How well do first-principles methods describe CdC2N2H10Cl4 (P21/c)?

### Volume
| source | value | notes |
|---|---|---|
| r2SCAN+rVV10 | 11.96 Å³/atom | calculated |
| r2SCAN+D4 | 12.06 Å³/atom | calculated |
| measured | 12.13 Å³/atom | 298 K, diffraction |